{"formula": "ordered WS1.5Se0.5", "sg": "P21/m, #11", "xc": "HSEsol", "calculated minimum direct energy gap [eV]": 1.908}
{"formula": "MgHgZnTe3", "sg": "P3m1, #156", "xc": "r²SCAN", "calculated minimum direct energy gap [eV]": 0.760}
{"formula": "ordered Mg0.5Cd0.5S", "sg": "P3m1, #156", "case": "(11-20) slab, 8.2 Å thick film", "xc": "HSE06@PBE", "calculated minimum direct energy gap [eV]": 3.452}
{"formula": "YScInN3", "sg": "Imm2", "xc": "PW91", "calculated minimum direct energy gap [eV]": 1.506}
{"formula": "2H-AuAlO2", "sg": "P63/mmc, #194", "case": "(10-10) slab, 5.1 Å thick film", "xc": "HSE06@PBE", "calculated minimum direct energy gap [eV]": 3.338}
{"formula": "InSb", "case": "slab cut parallel to the (110) plane, ~9 Å thick, outermost Sb replaced by As", "xc": "r2SCAN+rVV10", "calculated minimum direct energy gap [eV]": 0.886}
{"formula": "ilmenite NaSbO3", "sg": "R-3", "measured": "band gap 3.6 eV (ilmenite)", "xc": "PBE0@PBE", "calculated minimum direct energy gap [eV]": 5.194}
{"formula": "zinc-blende Si0.5Ge0.5", "case": "(110) slab, hydrogen-terminated film, 3.9 Å thick", "xc": "PBE", "calculated minimum direct energy gap [eV]": 2.207}
{"formula": "ordered Ga0.5Al0.5Sb", "sg": "R3m, #160", "xc": "HSE06@PBE", "calculated minimum direct energy gap [eV]": 0.635}
{"formula": "GeBiSbTe4", "sg": "R3m, #160", "case": "2D slab, 1L", "measured": "bulk GeBiSbTe4 (trigonal, R-3m): band gap 0.2 eV", "xc": "GLLB-SC", "calculated minimum direct energy gap [eV]": 0.803}
{"formula": "Cs2SnBr2I4", "sg": "I4/mmm", "case": "(101) surface, 6.8 Å film", "measured": "Cs2SnBr2I4 (alloy, Fm-3m): optical gap 1.4 eV (film, UV-vis-NIR absorption edge)", "xc": "HSE06@PBE", "calculated minimum direct energy gap [eV]": 1.601}
{"formula": "InN", "case": "(11-20) slab, 3.5 Å thick film", "measured": "bulk InN (P63mc): band gap 0.7 eV (photoluminescence)", "xc": "PBEsol", "calculated minimum direct energy gap [eV]": 1.254}